Calculated properties

Cs4CdZnSn2 (C2/m) by LDA → computed band gap 0.4 eV
Mn2AlIn (P4/mmm) by r²SCAN → elastic tensor component C12 37.69 GPa, elastic tensor component C13 54.14 GPa, elastic tensor component C33 135.4 GPa, elastic tensor component C44 72.94 GPa, max. atomic spin moment ms 3.635 μ_B, Poisson's ratio from the Hill-averaged bulk and shear moduli 0.220
EuMg2Au2 (I4/mmm) by PBEsol+U+SOC → computed band gap 0.0 eV
C8H18N2O4 (C2/m) by vdW-DF-C09 → me* 2.50 m_e
C10H8N6 (P2_1) by rVV10 (remark: doubtful) → me* 7.41 m_e
Zr8OsRu (P-1) by PBEsol → density of states within about 0.2 eV of the Fermi energy 1.074 states/eV per atom
Co3Au7 (C2/m) by MACE-MPA-0 (machine-learned potential) (remark: without LO-TO splitting) → maximum zone-center phonon frequency (no LO-TO splitting) 172 cm^-1
Fe3Ni (R-3m) by vdW-DF-cx → density of states within about 0.2 eV of the Fermi energy 0.933 states/eV per atom, average band velocity magnitude at EF 3.075 10⁵ m/s, degree of spin polarisation around EF -45.04 %, max. atomic spin moment ms 2.526 μ_B
B1 ZnO, -1.5% [111] uniaxial strain by HSE06 → me* 0.23 m_e; vs lab value: unstrained ZnO (P63mc): electron mass = 0.25 m_e (bare mass, polaron effect removed, cyclotron resonance)
Cu3GaTe4 (I-42m) by PET-OMat-S (machine-learned potential) → G_VRH 8.57 GPa, polycrystalline Young's modulus (Hill) 24.36 GPa, elastic tensor component C11 57.73 GPa, elastic tensor component C12 48.50 GPa, elastic tensor component C13 47.47 GPa, elastic tensor component C33 57.69 GPa
B2 UAs by PBEsol+SOC → total magnetic moment per atom 1.2 μB per atom
Cr2PdTe6 (P-31m) by LDA → density of states within about 0.2 eV of the Fermi energy 0.443 states/eV per atom, degree of spin polarisation around EF 38.13 %, max. atomic spin moment ms 2.618 μ_B
CuAsSe (Pbcn) by r²SCAN (remark: doubtful: the gap is so narrow that the bands may be crossed or inverted) → computed band gap 0.1 eV
Au5AsS4 (P-1) by r²SCAN → atomic volume 21 Å³ per atom
Mo5Ge3 (I4/mcm), -2.25% [110] uniaxial strain by HSE06 → computed band gap 0.0 eV; vs lab value: unstrained Mo5Ge3 (I4/mcm): band gap = 0 eV (metallic, no gap)
CaPt2ZnSn (P4/nmm) by AM05 → computed band gap 0.0 eV
ZrSn2SSe5 (P3m1) by SCAN (remark: doubtful: it includes the strain energy of another functional's geometry) → ΔHf -0.8 eV per atom
Hf2RuPdAs2 (I-42d) by PBEsol → atomic volume 18 Å³ per atom
TiCo4Al5 (P4/mmm) by MACE-MPA-0 (machine-learned potential) → atomic volume 12 Å³ per atom
Na2InGaSe4 (I-4) by r²SCAN → orientationally averaged effective hole mass (harmonic average) 0.555 m_e, G_VRH 8.84 GPa, polycrystalline Young's modulus (Hill) 24.06 GPa, elastic tensor component C11 57.79 GPa, elastic tensor component C12 24.71 GPa
Ta2Mo5Co (Pmmm), on the lattice of W2Mo5Co by PBEsol → computed band gap 0.0 eV
Cr3Co (Pm-3n) by HSEsol → density of states within about 0.2 eV of the Fermi energy 0.380 states/eV per atom, degree of spin polarisation around EF 40.79 %, max. atomic spin moment ms 1.883 μ_B
BaSrScBiO6 (R3) by DD-r2SCANH → computed smallest direct gap 4.407 eV
CuMnO2 (P-1), biaxially strained by +2% in the (001) plane by r²SCAN → atomic volume 12 Å³ per atom; vs lab value: unstrained CuMnO2 (C2/m): volume = 11.38 Å³/atom (diffraction)